With SOGGA, we obtain for a Cd substitutional on In (CdIn) in InMn₃Pd₄ in I4/mmm (1 in 4) (remark: doubtful: it includes the strain energy of another functional's geometry) a substitutional energy of 0.5 eV.

With HSE06 hybrid DFT, we obtain for chalcopyrite cadmium germanium arsenide in I4̄2d a calculated width of the largest electronic gap close to EF of 0.550 eV and a calculated E_gap (HOMO-LUMO) of 0.550 eV. In experiments on CdGeAs2 (I-42d), the band gap is 0.57 eV.